Computed values

According to r²SCAN+rVV10, the (112) surface of gamma''-NbNi3 (I4/mmm) (no spin) has an E_vac − E_F of 4.89 eV.
At the DFT code (PBEsol) level, Si: silicon with 2 Al and 1 P added, and 4 Si removed, in charge state −2, structure df11d9 shows a net change in energy since the start of -0.13 eV.
According to r2SCAN meta-GGA, cubic BaFeH7La (F-43m) has a magnetization M of 0.00 μB/atom.
According to r2SCAN meta-GGA, tetragonal LuPt2Si2 (I4/mmm) has a magnetization M of 0.00 μB/atom.
In the lab, CuNdO2 (R-3m) shows an optical gap of 3.14 eV (powder). At the GGA-PBEsol level, rhombohedral CuNdO2 (R-3m) (compare: mixture) (remark: 4f levels left out) shows a band gap calculated with the PBEsol functional of 2.25 eV.
According to GGA-PBE, trigonal AsO6SrTa (P312) has a magnetization M of 0.00 μB/atom.
According to r²SCAN+rVV10, orthorhombic CsCu2NbTe4 (Ama2) has a crystal density of 5.60 g/cm³, a formation energy ΔE_cp relative to the most competing phases of -10 meV atom⁻¹ and a cohesive energy (E_coh) of 3.82 eV/atom.
At the VASP (PBEsol with hybrid band edges) level, SnSe (dopant: Na, doping density: 10^20.25/cm³, growth: 495 °C at anion share 0.7) shows a log10 of the p-type carrier density in 1/cm³ of 20.24, an acceptor level above the valence band maximum of 0.00163 eV and a supersaturation of the dopant of 0.135 eV.